Simulation summary

HSE12 gives tetragonal MgAgP in P4/nmm, no. 129 (remark: without LO-TO splitting) a highest zone-center phonon frequency of 336 cm⁻¹.

PBEsol+SOC gives hexagonal NaPuCO5 in P6_3/mmc, no. 194 a largest spin moment on one atom of 2.973 μB and a largest orbital moment on one atom, in size of 2.135 μB.

r²SCAN gives KGaGeO4 in I-4 (remark: doubtful) a hole mass (harmonic mean over directions) of 3.419 m_e.

HSE06 predicts that monoclinic Y5HfN6 in C2/m, no. 12 (under 15 GPa) has a density of states within about 0.4 eV of the Fermi level of 0.102 states/eV per atom.

HSE06 predicts that tetragonal ordered Mg0.125Cd0.875Te in I-42m, no. 121 has a computed band gap of 1.72 eV.

r²SCAN gives tetragonal Ta5Hf2 in I4/mmm, no. 139 a volume of 19.3 Å³ per atom.

r²SCAN predicts that monoclinic ordered Si0.5Sn0.5 in Cm, no. 8 (-1% equibiaxial strain in (001)) has a volume of 29.0 Å³ per atom.

r²SCAN+D3(BJ) predicts that cubic SiI4 in I-43m, no. 217 (remark: doubtful: two programs disagree under rev-vdW-DF2) has a volume of 49.7 Å³ per atom. In experiments on SiI4 (Pa-3), the volume is 42.98 Å³/atom (diffraction).

LDA predicts that rhombohedral BeCd6Te7 in R3, no. 146 has a computed smallest direct gap of 0.709 eV.

r²SCAN predicts that monoclinic ordered Pb2CdTe2.5Se0.5 in C2/m, no. 12 (-3% equibiaxial strain in (001)) has a lattice constant a of 7.598 Å, a lattice constant b of 12.93 Å, a lattice constant c of 8.014 Å, a density of 7.938 g/cm³, a mean distance to the nearest neighbour of 3.017 Å and a shortest distance from Pb to its first shell of neighbours of 3.012 Å.

r²SCAN gives trigonal Pb2BO3Br in P321, no. 150 a formation energy of -1.84 eV per atom.

BLYP predicts that orthorhombic LaCoIr in Imma, no. 74 (under 20 GPa) (remark: without LO-TO splitting) has a highest zone-center phonon frequency of 256 cm⁻¹.